First-principles data

TaMoCN (R3m), lattice parameters set to TaNbCN values by DFT-r2SCAN => in-plane ρλ product 7.441 10⁻¹⁶ Ω m², ρλ figure of merit for c-axis transport 37.67 10⁻¹⁶ Ω m²
In3P2As (Cm) by PET-MAD-S 1.6+D3(BJ) (machine-learned potential) => cell volume per atom 26 Å^3/atom
PbSn3Te3Se (Amm2) by DFT-r2SCAN (remark: without LO-TO splitting) => highest phonon wavenumber at q = 0 (without LO–TO splitting) 134 cm^-1
D03 Fe3Ge, uniaxially strained by -1.2% along [111] by DFT-PBEsol => cell volume per atom 11 Å^3/atom; vs expt.: unstrained Fe3Ge (P63/mmc): volume 12.21 Å³/atom (diffraction)